Computed values

According to r2SCAN, rhombohedral Ag3 Ga4 Pt1 in R3, #146 has a V/N of 16.4 Å3/atom. According to PBEsol, hexagonal Ba1 Ge1 Ni2 in P6₃/mmc, #194 has a V/N of 19.9 Å3/atom. According to PBEsol, NiAuIn in Imma (+0.8% uniaxial strain along [010]) has a V/N of 18.0 Å3/atom. According to r2SCAN, cubic Hf₃N₄ (+1.5% biaxial strain in the (110) plane) has a V/N of 11.0 Å3/atom. Experimentally, unstrained Hf3N4 (I-43d) has a volume of 10.75 Å³/atom (diffraction). According to r2SCAN+D3(BJ), LiCdI3 in C2/m (-1.6% uniaxial strain along [100]) has a V/N of 36.4 Å3/atom. At the TM level, orthorhombic Cr1 Ga2 O8 Te1 in Cmmm, #65 (+2.4% biaxial strain in the (001) plane) (remark: doubtful: the cell isn't fully relaxed) shows a V/N of 10.7 Å3/atom. At the r2SCAN level, tetragonal Cs2 F5 In1 in P4/mmm, #123 (-1.5% biaxial strain in the (001) plane) shows a V/N of 22.9 Å3/atom. According to MACE-MPA-0 (machine-learned potential), trigonal Ag1 Cu1 Ni1 Sn2 in P3m1, #156 has a V/N of 18.2 Å3/atom. At the r2SCAN+rVV10 level, tetragonal Ag1 Al3 Ba2 In4 in P4̄m2, #115 shows a V/N of 26.3 Å3/atom. According to LDA, trigonal C6 Fe1 P6 Pb2 in P3̄, #147 has a V/N of 20.3 Å3/atom. At the PBEsol level, cubic Ca1 O12 Zn7 in Im3̄, #204 shows a V/N of 10.2 Å3/atom. At the SevenNet-l3i5 (machine-learned potential) level, tetragonal Ag1 B1 Cu1 Ga1 O4 in I4̄, #82 shows a V/N of 10.8 Å3/atom. At the PBEsol level, hexagonal ZrO in P6̄2m, #189 (at 15 GPa) shows a V/N of 11.9 Å3/atom. Experimentally, ZrO (Fm-3m) at ambient pressure has a volume of 12.33 Å³/atom (diffraction). According to HSE06, trigonal Be3 Se1 Te5 Zn3 in P3m1, #156 has a V/N of 24.6 Å3/atom. According to GFN1-xTB (tight binding), 15R-SiC (-1.6% uniaxial strain along [1-100]) has a V/N of 11.2 Å3/atom. Experimentally, unstrained SiC (P3m1) has a volume of 10.35 Å³/atom (diffraction). According to CHGNet 0.3.0 (machine-learned potential), rhombohedral In3 Mg2 Mn1 S8 in R3̄m, #166 (at 0.5 GPa) has a V/N of 21.9 Å3/atom. According to MACE-MPA-0 (machine-learned potential), orthorhombic B2 Nb1 Zr1 in Amm2, #38 has a V/N of 12.4 Å3/atom. At the HSE06 level, monoclinic Cd1 Cu2 In2 Se5 in Cm, #8 (+1.6% biaxial strain in the (001) plane) shows a V/N of 26.0 Å3/atom. At the LDA level, tetragonal Al1 Fe2 Mn1 in P4/mmm, #123 shows a V/N of 11.1 Å3/atom. At the HSEsol level, monoclinic Hf3 O2 Zr1 in C2/m, #12 shows a V/N of 15.0 Å3/atom. According to r2SCAN+D3(BJ)-ATM, triclinic C₁₀H₈BCl₂N₂ in P1̄, #2 (at 1 GPa) has a V/N of 10.3 Å3/atom. Measurements on C10H8BCl2N2 (P-1) at ambient pressure find a volume of 11.18 Å³/atom (100 K, diffraction). According to rev-vdW-DF2, W2SnS5Te in Cm has a V/N of 21.4 Å3/atom. According to r2SCAN, CoPdSi2 in P4mm has a V/N of 12.6 Å3/atom. According to HSE06, NiAs-type BaO in P6₃/mmc, #194 (-3% biaxial strain in the (10-10) plane) has a V/N of 19.7 Å3/atom. At the rVV10 level, orthorhombic C₃H₂₀N₄S₁₀ in Fmm2, #42 shows a V/N of 13.7 Å3/atom. According to PBEsol, orthorhombic Fe1 S2 Zr1 in Pmma, #51 (remark: not the ground state) has a V/N of 15.5 Å3/atom. According to PBEsol, orthorhombic Br2 Li5 N1 in Immm, #71 (-1.5% biaxial strain in the (001) plane) has a V/N of 16.5 Å3/atom. According to PET-OMAD-S (machine-learned potential), hexagonal Ga1 Ge2 Ru3 in P6/mmm, #191 (P6/mmm order with 60% unlike pairs) has a V/N of 16.3 Å3/atom. According to LDA, monoclinic Cd2 Ge3 O8 in C2/m, #12 has a V/N of 11.1 Å3/atom. At the r2SCAN level, trigonal Ba3 Fe2 Nb1 S9 in P3̄m1, #164 (at 2 GPa) shows a V/N of 21.6 Å3/atom. At the PET-OMat-S (machine-learned potential) level, Ta5W2 in I4/mmm shows a V/N of 17.6 Å3/atom. At the SevenNet-l3i5 (machine-learned potential) level, monoclinic Ga1 La2 O6 Sc1 in C2/m, #12 shows a V/N of 12.8 Å3/atom.